DFT results

According to SevenNet-0+D3(BJ) (machine-learned potential), CuSe2O5 (C2/c) (-0.75% biaxial strain in the (010) plane) (remark: not the ground state) has a volume of 13.4 Å³ per atom. In the lab, unstrained CuSe2O5 (C2/c) shows a volume of 13.97 Å³/atom (292 K, diffraction).